Computed values

MACE-MPA-0 (machine-learned potential) gives Pb3SeTe2 (C2/c) a cell volume per atom of 34 A^3/atom.
SevenNet-0 (machine-learned potential) gives Au3CuIn2 (P3m1) (remark: doubtful: it relaxed to a cell whose proportions differ from the given one's by over 8%) a cell volume per atom of 20 A^3/atom.
DFT (r2SCAN) gives BaMg₂AsBi (Cm) (Cm order with 61% unlike pairs) a cell volume per atom of 30 A^3/atom.
DFT (PBEsol) predicts that IrGa2O6 (Pnnm) has a cell volume per atom of 11 A^3/atom.
hybrid DFT (HSE06) gives Ag₄Co₃IrTe₈ (R3̄m) a cell volume per atom of 26 A^3/atom.
hybrid DFT (HSE06) gives Cu2HfTe3 (C2/m) a cell volume per atom of 25 A^3/atom. Measurements on Cu2HfTe3 (C2/m) find a volume of 24.42 Å³/atom (diffraction).
DFT (PBEsol) predicts that Sn₅C₄O (Immm) (+1.5% biaxial strain in the (001) plane) has a cell volume per atom of 14 A^3/atom.
DFT (r2SCAN) predicts that In₂Ge₂O₇ (indium digermanate) (Fd3̄m) (+1.2% uniaxial strain along [110]) has a cell volume per atom of 11 A^3/atom. Measurements on unstrained In2Ge2O7 (C2/m) find a volume of 12.54 Å³/atom (diffraction).
HSE06+D3(BJ) predicts that MgTe (magnesium telluride) (R3̄m) has a cell volume per atom of 31 A^3/atom. In the lab, MgTe (P63mc) shows a volume of 32.42 Å³/atom (diffraction).
EAM (force field) gives CoNi₄Al₅ (P3m1) (-2.4% biaxial strain in the (0001) plane) (remark: doubtful: it relaxed to a cell whose proportions differ from the given one's by over 8%) a cell volume per atom of 13 A^3/atom.
SCAN gives BeSe₂ (Pnnm) (at 2 GPa) a cell volume per atom of 17 A^3/atom.
HSE06+D3(BJ) predicts that CH₇N₇O₄ (Pc) (-1% biaxial strain in the (001) plane) (remark: doubtful: the cell isn't fully relaxed) has a cell volume per atom of 9 A^3/atom. In the lab, unstrained CH7N7O4 (Pc) shows a volume of 9.59 Å³/atom (293 K, diffraction).
r2SCAN+D3(BJ)-ATM predicts that C₂₀H₁₂N₄S₄ (C2/c) has a cell volume per atom of 11 A^3/atom. Measurements on it find a volume of 11.37 Å³/atom (293 K, diffraction).
MS-PBEl gives InScPt₂Ga₂ (P3̄m1) (at 7.5 GPa) (remark: doubtful: the cell isn't fully relaxed) a cell volume per atom of 16 A^3/atom.
DFT (PBEsol) predicts that Mg3Cd3Se5Te (P3m1) has a cell volume per atom of 28 A^3/atom.
DFT (r2SCAN) predicts that PdAu (R3̄m) has a cell volume per atom of 16 A^3/atom.
CHGNet 0.3.0 (machine-learned potential) gives MgHf₄TiNi₆ (Imm2) (+1% biaxial strain in the (001) plane) a cell volume per atom of 15 A^3/atom.
DFT (r2SCAN) gives Ge₅Si₅C₂ (Cm) (+2.4% uniaxial strain along [010]) a cell volume per atom of 18 A^3/atom.
DFT (PBEsol) gives InAlTe₂ (I4/mcm) a cell volume per atom of 29 A^3/atom.
DFT (PBEsol) predicts that TiTaRe4 (F-43m) has a cell volume per atom of 16 A^3/atom.
EAM (force field) predicts that Ag₈Pd (P3̄m1) has a cell volume per atom of 17 A^3/atom.
DFT (r2SCAN) predicts that Co₂Pt₂PdMn₂Ni (C2/m) has a cell volume per atom of 14 A^3/atom.
DFT (PBEsol) predicts that SrPb4Se4S (Immm) (-2% biaxial strain in the (100) plane) has a cell volume per atom of 28 A^3/atom.
DFT (PBEsol) gives BaPd₂AsSb (I4/mmm) a cell volume per atom of 22 A^3/atom.